DFT results

Calculations on Pb2FeSbO6 [C2] with r2SCAN yield an energy of formation of -1.37 eV/atom. With r2SCAN, we obtain for ZrCoP [Pnma] a net moment of 0.00 μB/atom. Calculations on LiLa2Pt3 [R-3m] with PBE yield a calculated band gap of 0.00 eV. With r2SCAN, we obtain for RbLiMoO4 [P213] a density of 3.15 g/cm³, an energy above competing phases of -9 meV/atom and a cohesive energy of 5.07 eV/atom. With r2SCAN, we obtain for SrLaScO4 [C2/m] an energy of formation of -3.57 eV/atom. Calculations on K2MnVCl6 [Fm-3m] with r²SCAN+U yield a largest atomic moment of 4.47 μB, a magnetisation of 0.37 T and a lead of parallel spins over the best other order of 1.8 meV per magnetic atom. With r²SCAN+rVV10, we obtain for NaC7 [Cmmm] a volume of 10.8 Å³/atom. Calculations on PbReO3 [Imma] with r2SCAN yield a largest atomic moment of 1.23 μB, a magnetisation of 0.00 T and a lead of parallel spins over the best other order of -406 meV per magnetic atom. Calculations on Pd9As [C2/m] with PBE yield an energy of formation of -0.15 eV/atom. Measurements on AgOCN (P21/m) find a volume of 14.89 Å³/atom (diffraction). With optB86b-vdW, we obtain for AgOCN (silver(I) cyanate) [P2_1/m] a volume of 15.0 Å³/atom. Calculations on NbI2Br3 [P6_3/mmc] with optB86b-vdW yield a volume of 40.7 Å³/atom. Calculations on Li5TiN3 [Imm2] with r2SCAN yield an energy of formation of -0.99 eV/atom.